DFT results

Ga<sub>2</sub>AsN in P-4m2
functional: PET-MAD-S 1.6 (machine-learned potential)
mean atomic volume: 16.5 Å^3/atom

cinnabar-type cadmium telluride
functional: MACE-MPA-0 (machine-learned potential)
mean atomic volume: 32.2 Å^3/atom
experimental value: CdTe (F-43m): volume = 34.01 Å³/atom (diffraction)